{"formula": "SnCa3I8", "sg": "P3m1, trigonal", "case": "+1% biaxial strain in the (0001) plane", "xc": "PBEsol", "calculated minimum direct band gap [eV]": 2.112}
{"formula": "Co4SiGe3", "sg": "Pm", "case": "on the lattice of Pt4SiGe3", "xc": "PBEsol", "mean NN distance [Å]": 2.434, "mean distance d_avg of the 10 nearest atoms from the Co site [Å]": 2.737}
{"formula": "Ga2CS", "sg": "P3m1, trigonal", "case": "+3.6% biaxial strain in the (10-10) plane", "xc": "PBEsol", "E(ε) − E(0) [meV atom⁻¹]": 21.88, "⟨σ∥⟩ (tension positive) [GPa]": 5.636}
{"formula": "Mo3TaS8", "sg": "P-6m2, hexagonal", "case": "+1.5% biaxial strain in the (0001) plane", "xc": "r²SCAN", "density of states within about 0.4 eV of the Fermi energy [states/eV per atom]": 0.172}
{"formula": "VHf", "sg": "P-6m2, hexagonal", "case": "at 5 GPa", "xc": "PET-OMat-S (machine-learned potential)", "average volume per atom [Å3/atom]": 17.6}
{"formula": "anatase titanium dioxide", "case": "+2% biaxial strain in the (001) plane", "expt.": "unstrained TiO2 (I41/amd): volume 11.17 Å³/atom (diffraction)", "xc": "PBEsol", "average volume per atom [Å3/atom]": 11.4}
{"formula": "Mo4Ta2CN5", "sg": "P3m1, trigonal", "xc": "MACE-MPA-0 (machine-learned potential)", "average volume per atom [Å3/atom]": 10.5}
{"formula": "GaInHgTe4", "sg": "Aem2, orthorhombic", "xc": "PBEsol", "E_f [eV/atom]": -0.26}
{"formula": "NbV2TiO8", "sg": "Pm, monoclinic", "case": "+3% uniaxial strain along [001], other dimensions held", "xc": "PBEsol", "remark": "doubtful: a control may not isolate what it is meant to, or may not be quite as described", "magnetic moment [μ_B/atom]": 0.22}
{"formula": "Zn4Mg3O7", "sg": "R3m, rhombohedral", "case": "R3m order with 29% unlike pairs", "xc": "rigid-ion Morse (force field)", "bulk modulus B0 [GPa]": 138}
{"formula": "VSi", "sg": "Amm2, orthorhombic", "case": "+0.5% uniaxial strain along [001]", "xc": "PBE", "average volume per atom [Å3/atom]": 13.2}
{"formula": "In2Au3Pd2Ge3", "sg": "P2/m, monoclinic", "xc": "PBEsol", "density of states within about 0.2 eV of the Fermi energy [states/eV per atom]": 0.390}